DFT results

1. CdHgSTe (space group Cm), +3.6% shear strain between [010] and [001]: DFT-r2SCAN (remark: without LO-TO splitting) highest optical phonon frequency at Γ 272 1/cm
2. Mg7ZnSn4 (space group #215), in the Mg7ZnGe4 lattice: DFT-HSE06 (remark: without LO-TO splitting) highest optical phonon frequency at Γ 345 1/cm
3. Ga2AlNP2 (space group #44), external pressure of 4 GPa: DFT-r2SCAN (remark: without LO-TO splitting) highest optical phonon frequency at Γ 564 1/cm
4. Sb3AlN3P (space group P3m1): DFT-r2SCAN (remark: without LO-TO splitting) highest optical phonon frequency at Γ 627 1/cm
5. MnBeZn2O4 (space group I-42m), -2.4% uniaxial strain along [110], other dimensions held: DFT-PBEsol (remark: without LO-TO splitting) highest optical phonon frequency at Γ 696 1/cm
6. Rh2CuAl (space group P4/mmm): DFT-PBEsol (remark: without LO-TO splitting) highest optical phonon frequency at Γ 317 1/cm
7. Mg2CdZn2Se5 (space group #44): DFT-r2SCAN (remark: without LO-TO splitting) highest optical phonon frequency at Γ 339 1/cm
8. Cs2KZrOH5 (space group #107), uniaxial strain ε = -1% along [100]: DFT-PBEsol (remark: without LO-TO splitting) highest optical phonon frequency at Γ 1452 1/cm
9. Rb2CrBr4 (space group I4/mmm), on the lattice of Rb2CrCl4: DFT-r2SCAN (remark: without LO-TO splitting) highest optical phonon frequency at Γ 278 1/cm
10. Sn2Zn2Se3Te (space group C2): DFT-PBEsol (remark: without LO-TO splitting) highest optical phonon frequency at Γ 205 1/cm
11. Ir4PdAuZn6 (space group #139), uniaxial strain ε = +2% along [001]: DFT-r2SCAN (remark: without LO-TO splitting) highest optical phonon frequency at Γ 235 1/cm
12. TiIr5P (space group #123): PET-OMat-S (machine-learned potential) (remark: without LO-TO splitting) highest optical phonon frequency at Γ 346 1/cm
13. Hg5S2Se3 (space group #119): PET-OMat-S (machine-learned potential) (remark: without LO-TO splitting) highest optical phonon frequency at Γ 222 1/cm
14. Pt2NiRu5 (space group #139), in the Co2NiRu5 lattice: PET-OMat-S (machine-learned potential) (remark: without LO-TO splitting) highest optical phonon frequency at Γ 267 1/cm
15. CaPdZnGe (space group #160): DFT-PBEsol (remark: without LO-TO splitting) highest optical phonon frequency at Γ 224 1/cm
16. WRu2Cu (space group #225): HISS (remark: without LO-TO splitting) highest optical phonon frequency at Γ 236 1/cm
17. CsAcF4 (space group #123), uniaxial strain ε = +1% along [001]: DFT-PBEsol (remark: without LO-TO splitting) highest optical phonon frequency at Γ 347 1/cm
18. trirutile-type MgBi2O6, ε = +3% along [001], all other strain components zero: PET-OMat-S+D3(BJ) (machine-learned potential) (remark: without LO-TO splitting) highest optical phonon frequency at Γ 612 1/cm
19. Cd4SSe2Te (space group #115), external pressure of 2 GPa: DFT-PBEsol (remark: without LO-TO splitting) highest optical phonon frequency at Γ 269 1/cm
20. CaLa2SbN (space group P4/mmm): DFT-PBEsol (remark: without LO-TO splitting) highest optical phonon frequency at Γ 322 1/cm
21. TaGe2 (space group #180), [0001], [1-100] shear strain component = +1.5%: DFT-r2SCAN (remark: without LO-TO splitting) highest optical phonon frequency at Γ 250 1/cm
22. CaMn2P2 (space group #164): PET-OMat-S (machine-learned potential) (remark: without LO-TO splitting) highest optical phonon frequency at Γ 372 1/cm
23. Al3PAs2 (space group Imm2), +1.5% biaxial strain in the (001) plane: DFT-r2SCAN (remark: without LO-TO splitting) highest optical phonon frequency at Γ 415 1/cm
24. CoAlGe (space group #129), -1% (110) biaxial strain: DFT-r2SCAN (remark: without LO-TO splitting) highest optical phonon frequency at Γ 385 1/cm
25. Mg2Hg2Se3Te (space group #160), -1% (11-20) biaxial strain: DFT-r2SCAN (remark: without LO-TO splitting) highest optical phonon frequency at Γ 315 1/cm
26. BaSrF2 (space group #166), -1.5% (0001) biaxial strain: HSE12s (remark: without LO-TO splitting) highest optical phonon frequency at Γ 280 1/cm
27. Mg3Au2Cu (space group #65): PET-OMat-S (machine-learned potential) (remark: without LO-TO splitting) highest optical phonon frequency at Γ 275 1/cm
28. Sr2Zn2Al (space group #71): DFT-HSE06 (remark: without LO-TO splitting) highest optical phonon frequency at Γ 267 1/cm
29. Au3Cu2 (space group Immm): DFT-r2SCAN (remark: without LO-TO splitting) highest optical phonon frequency at Γ 186 1/cm
30. Zr4PtCu (space group #97): EAM (force field) (remark: without LO-TO splitting) highest optical phonon frequency at Γ 226 1/cm
31. BeAg2SnS4 (space group #121): PET-OMAD-S (machine-learned potential) (remark: without LO-TO splitting) highest optical phonon frequency at Γ 548 1/cm
32. dry ice (CO2), external pressure of 6 GPa: HSE06+D3 (remark: without LO-TO splitting) highest optical phonon frequency at Γ 2487 1/cm; vs measured: CO2 (alpha-CO2 (cubic), Pa-3): highest zone-centre phonon 2344 cm⁻¹ (film, 65 K, infrared transmission spectroscopy)